Calculations on AgIO3 in Pca21 with vdW-DF2 yield a formation energy from the elements of -0.42 eV atom⁻¹. Measurements on it find a formation enthalpy of -171.21 kJ/mol, or -0.35489 eV/atom. With r2SCAN+D3, we obtain for magnetoplumbite (PbFe12O19) (remark: D3 may have made this false) a formation energy from the elements of -1.66 eV atom⁻¹. Calculations on ZnCr2O4 in Fd-3m (on the r2SCAN+D3 structure) with HSE06 (remark: on the structure from r²SCAN+D3) yield an optical dielectric constant of 4.36. Calculations on Ti5Ge3 in P63/mcm with MACE-MPA-0 (a learned potential that was trained on PBE), at its own relaxed structure and not DFT's yield a formation energy from the elements of -0.70 eV atom⁻¹. Experimentally, it has a formation enthalpy of -558 kJ/mol (give or take 0.052, by the third law with an estimated entropy, at 298 K, by Knudsen effusion mass spectrometry). Calculations on Nb2SnC MAX phase in P63/mmc with optB86b-vdW yield a unit-cell parameter a of 3.255 Å and a lattice constant c of 13.784 Å. When Nb2SnC (P63/mmc) is measured, a = 3.239, c = 13.87 Å (211 MAX phase, hexagonal, powder, 300 K, synchrotron XRD). With PBE+D3, we obtain for orthorhombic Ba3Dy2P4S16 in Pbcn a formation energy from the elements of -1.25 eV atom⁻¹. Calculations on delta-CsPbI3 in Pnma with r2SCAN yield a formation energy from the elements of -1.21 eV atom⁻¹. Experimentally, it has a formation enthalpy of -538.9 kJ/mol, or -1.117 eV/atom (solution calorimetry in DMSO). With RPBE, we obtain for 1:2 ordered perovskite Ba3MgNb2O9 a total (electronic + ionic) dielectric constant of 100.0. Measurements on it find a static permittivity of 31 (ceramic, at microwave frequency). Calculations on ErFeO3 in Pnma with PBEsol+U (remark: on the crystal relaxed again in that, with a U of 3.5 eV on Fe) yield a total (electronic + ionic) dielectric constant of 26.7. With optB88-vdW, we obtain for AuCu3-type TmIn3 a formation energy from the elements of -0.37 eV atom⁻¹. With PBE+D3, we obtain for rock-salt LaS a TO(Γ) frequency of 267 cm⁻¹. With PBE+U, we obtain for wolframite NiWO4 (remark: without LO-TO splitting) a highest Γ-point phonon frequency of 861 cm⁻¹. When NiWO4 (P2/c) is measured, the highest zone-centre phonon is 887 cm⁻¹ (powder, Raman scattering). Calculations on rhombohedral NaYbS2 in R-3m with AM05 yield a spin moment at the Yb site of 0.49 Bohr magnetons. Calculations on cubic Tm2S3 in Ia-3 with HSE06 yield a volume of 24.4 Å3/atom. In the lab, it shows a volume of 24.35 Å³/atom (diffraction). Calculations on hexagonal MnPtGa in P63/mmc with PBE yield a unit-cell parameter a of 4.347 Å and a lattice constant c of 5.534 Å. Experimentally, it has a = 4.331, c = 5.574 Å (300 K, neutron powder diffraction). With r2SCAN+rVV10, corrected for spin-orbit coupling, we obtain for hexagonal YbAgGe in P-62m a formation energy from the elements of -0.61 eV atom⁻¹. Calculations on spinel ZnCr2S4 with r2SCAN-L yield a unit-cell parameter a of 9.997 Å. In experiments on it, a = 9.974 Å (kalininite). Calculations on half-Heusler TiCoSb with BLYP yield a theoretical energy gap of 1.01 eV. Calculations on orthorhombic KH3Se2O6 in Pbcn (on the r2SCAN+rVV10 structure) with G0W0 from PBE yield a theoretical energy gap of 7.32 eV. Measurements on it find an optical gap of 4.88 eV (single crystal, 293 K, optical absorption edge). Calculations on monoclinic LiV3O8 in P2_1/m with optB86b-vdW (remark: without LO-TO splitting) yield a highest Γ-point phonon frequency of 1030 cm⁻¹. With BLYP, we obtain for orthorhombic Re2O7 in P2_12_12_1 (remark: it relaxed far from the starting structure) a formation energy from the elements of -1.72 eV atom⁻¹. Experiment gives Re2O7 (P212121) a formation enthalpy of -1245 kJ/mol (298 K). With BLYP, we obtain for trigonal Ba3MgTa2O9 in P-3m1 a formation energy from the elements of -3.14 eV atom⁻¹. Calculations on zircon-type YCrO4 with r2SCAN+U yield a bulk modulus B_0 of 138 GPa. As measured, it has a bulk modulus of 136 GPa (zircon, powder, 300 K, high-pressure XRD). Calculations on cubic NiS2 with BEEF-vdW, with its ensemble's spread yield a formation energy from the elements of -0.22 eV atom⁻¹. Experimentally, NiS2 (Pa-3) has a formation enthalpy of -131.4 kJ/mol (298 K). With HSE06 with spin-orbit coupling, we obtain for kesterite-type Cu2ZnGeSe4 (on the r2SCAN structure) a theoretical energy gap of 0.98 eV. In the lab, Cu2ZnGeSe4 (I-4) shows a band gap of 1.38 eV (powder, diffuse reflectance). With optB86b-vdW, we obtain for cubic Fe3Al2Si3O12 in Ia-3d a theoretical energy gap of 0.00 eV. Calculations on CuAl2-type FeGe2 with r2SCAN+rVV10 yield a unit-cell parameter a of 5.884 Å and a lattice constant c of 4.889 Å. As measured, it has a = 5.9, c = 4.94 Å (tetragonal). With rev-vdW-DF2, we obtain for antifluorite Mg2Si a unit-cell parameter a of 6.344 Å. As measured, it has a = 6.391 Å (anti-fluorite). Calculations on karrooite (MgTi2O5) in Cmcm with PBE0 yield an orientation-averaged shear modulus G of 81.9 GPa, an E_iso of 214 GPa, a ν (polycrystalline) of 0.305, a stiffness matrix element C11 of 338 GPa, a stiffness matrix element C12 of 160 GPa and a stiffness matrix element C13 of 116 GPa. In the lab, MgTi2O5 (Cmcm) shows a Young's modulus of 250 GPa (298 K). Calculations on zinc-blende BeSe in F-43m with PBE yield a volume of 17.4 Å3/atom. Calculations on cubic Fe2GeO4 in Fd-3m with r2SCAN+D4 yield a unit-cell parameter a of 8.366 Å. When it is measured, a = 8.405 Å (8 K, synchrotron X-ray powder diffraction). Calculations on Ba4B11O20F in Cmc21 with PBEsol yield a unit-cell parameter a of 18.862 Å, a lattice constant b of 10.680 Å and a lattice constant c of 8.622 Å. When it is measured, a = 18.811, b = 10.715, c = 8.603 Å (296 K, diffraction, on the paper's own axes).